Computed values

Compound, Space group, System, Theory, Result, experiment
LiFeSi2, Cmcm, -, PBE, density ρ 3.663 g/cc; ⟨d_NN⟩ 2.406 Å; lattice constant a 3.088 Å; unit cell dimension b 18.38 Å; cell length c 3.801 Å; avg. NN distance at the Fe site (5 neighbors) 2.325 Å, -
PtCoO2, R-3m, (11-20) plane strained biaxially by -0.75%, PBEsol, cell length c 17.57 Å; density ρ 11.89 g/cc; ⟨d_NN⟩ 1.901 Å; minimum first-shell distance around Pt 1.975 Å; longest Pt–neighbour distance in the first coordination sphere 1.975 Å; relative change in the (11-20) interplanar spacing 0.674 %, "unstrained PtCoO2 (delafossite 3R, R-3m): c = 17.808 Å (300 K, hexagonal setting, x-ray diffraction)"
Al5InSb6, P31m, (0001) plane strained biaxially by -2%, HSE06@PBE, computed band-gap energy 1.4 eV, -
Ga4Bi3P, P-43m, -, PBE, density ρ 6.495 g/cc; ⟨d_NN⟩ 2.589 Å; lattice constant a 6.210 Å; avg. NN distance at the Bi site (4 neighbors) 2.764 Å, -
potassium disilicate (K2Si2O5), I4_1/a, (110) plane strained biaxially by -2%, PBEsol, electron band mass 0.52 m_e, -
InSc3Al2N6, P3m1, cell parameters taken from InGa3Al2N6, HSE06, computed band-gap energy 3.1 eV, -
La2PbSnO6, R-3, +1.2% uniaxial deformation along [11-20], PBE, lattice constant a 6.212 Å; cell length c 14.81 Å; density ρ 6.982 g/cc; ⟨d_NN⟩ 2.206 Å; minimum first-shell distance around La 2.357 Å; longest La–neighbour distance in the first coordination sphere 2.614 Å, -
ordered Sn0.75Ge0.25Se, Pm, (001) plane strained biaxially by +1%, HSE06@PBE, computed band-gap energy 1.1 eV, -